Within r2SCAN+rVV10, alpha-Bi<sub>2</sub>O<sub>2</sub>(SeO<sub>3</sub>) is found to have a net moment of 0.00 μB per atom.

Within DFT (r2SCAN), Chevrel-phase Mo<sub>3</sub>Te<sub>4</sub> is found to have an elongation of the equilibrium shape of 1, a flatness of the equilibrium shape of 1.06, a mean surface energy of the equilibrium shape of 0.28 J/m² and a formation energy of a 5 nm particle of -0.235 eV per atom.

Within r2SCAN+rVV10, claudetite (diarsenic trioxide) [P2<sub>1</sub>/c] is found to have a lowest optical vibration at Γ of 33 cm⁻¹, a highest vibration at Γ, with the longitudinal shift of 857 cm⁻¹ and a static permittivity across the layers of 7.06.

strontium zincate (SrZnO<sub>2</sub>) [Pnma] was studied in a hybrid's calculation of manganese's light (HSE06 ΔSCF on r2SCAN+U's structure, scaled to measurement), where its energy of Mn²⁺'s emission equals 2.144 eV.

intermetallic HfTa<sub>3</sub>Ga<sub>2</sub> [Fmm2] was studied in DFT (r2SCAN), where its energy of formation equals -0.36 eV per atom.

intermetallic Rb<sub>2</sub>Au<sub>3</sub> [Immm] was studied in DFT (r2SCAN), where its shear modulus equals 16 GPa and its Young's modulus equals 41 GPa.

Within the study of a defect (r2SCAN+rVV10, against HSE06's band edges), an As substitutional on Se (As<sub>Se</sub>) in ordered Mg<sub>0.75</sub>Cd<sub>0.25</sub>Se [P-43m] is found to have a defect's formation energy in mid-gap, under the growth that favours it of 1.54 eV.

Within DFT (r2SCAN), zirconium iridium oxide (Zr<sub>7</sub>IrO<sub>16</sub>) [P1] is found to have a bulk modulus of 136 GPa.